According to hybrid DFT (HSE06), hollandite-type manganese(IV) oxide has a strength of the strongest infrared line in HSE06 of 1499 km/mol per formula unit, a strength per volume of all the infrared lines in HSE06 of 113.59 km/mol per Å³, a share of the strongest infrared line in the strength of all, in HSE06 of 40 % and a highest vibration at Γ, without the longitudinal shift, in HSE06 of 833 cm⁻¹. In experiments on MnO2 (lambda, delithiated spinel, Fd-3m), the highest zone-centre phonon is 640 cm⁻¹ (powder, ex situ Raman mapping). At the DFT (r2SCAN) level, the Y-Pt compound YPt2 (space group Fd-3m, #227) shows a bulk modulus of 179 GPa. According to DFT (r2SCAN), brownmillerite-type Ca2MnGaO5 (space group Pnma, #62) (remark: the magnetic order is undecided) has a largest atomic moment of 3.29 μB, a magnetisation of 0.42 T, a size of the spin polarisation at Fermi level of 100 % and a lead of parallel spins over the best other order of 4 meV per magnetic atom. According to Boltzmann equation in the hybrid HSE06, with V's mass set to 24.3, Mg2VO3 (space group P-3m1) (temperature: 300, mass of: V, mass: 24.3) (remark: without scattering by spins) has a mean lattice thermal conductivity at 300 K by the Boltzmann equation in HSE06, with one element's mass changed of 39.64 W/(m K), a lattice thermal conductivity in its best direction at 300 K by the Boltzmann equation in HSE06, with one element's mass changed of 40.82 W/(m K), a lattice thermal conductivity in its worst direction at 300 K by the Boltzmann equation in HSE06, with one element's mass changed of 39.05 W/(m K), a ratio of the best direction's lattice thermal conductivity to the worst's at 300 K by the Boltzmann equation in HSE06, with one element's mass changed of 1.05, a mean lattice thermal conductivity with one isotope of each element at 300 K by the Boltzmann equation in HSE06, with one element's mass changed of 44.23 W/(m K) and a lattice thermal conductivity along a at 300 K by the Boltzmann equation in HSE06, with one element's mass changed of 39.05 W/(m K).